Simulation summary

Compound  Symmetry  Case  Theory  Remark  Total magnetic moment per atom [μB per atom]  experiment
S3SeV2  P3m1  -  r²SCAN  -  0.31  -
Al3CoCu2  P4/mmm  -  GGA-PBEsol  -  0.06  -
HfLa3Ni5O14  P321  -  PBE+U  -  0.13  -
CrLa2O6V  P4/mmm  -  GGA-PBE  -  0.49  -
PtTe4V  P2/m  +0.75% uniaxial strain along [001]  PBE+D3(BJ)  -  0.27  -
ReSe4Sn  P2/m  -  rev-vdW-DF2  -  0.14  -
Fe2MnNi9  Cmmm  at 3 GPa  r²SCAN  -  1.32  -
Fe3GeZr2  P63/mmc  -3.6% biaxial strain in the (0001) plane  DFT-LDA  -  0.59  -
L12 MnPt3  Pm-3m  -  DFT-LDA  -  1.03  net moment 1.01 μB/atom (give or take 0.08, on a bulk sample)
CdCl4Ni  I-4  -  GGA-PBEsol  -  0.33  -
Co5Cu3  Pmm2  -  WC  -  1.01  -
Cl6K3Mo  Fm-3m  -  SCAN  -  0.30  -
Mn2NiSe4  Fd-3m  -  GGA-PBE  doubtful  0.83  -
CoFe2Pd  P4/mmm  -  RPBE  -  1.96  -
CoFeMnNi5  Pmm2  +3.6% biaxial strain in the (001) plane  GGA-PBEsol  -  1.31  -
CoMnNiPt  Pmm2  -  GGA-PBEsol  -  1.49  -